rhombohedral germanium selenide | r2SCAN | cell volume per atom: 23.5 Å3/atom [experiment: GeSe (Pnma): volume = 22.57 Å³/atom (diffraction)]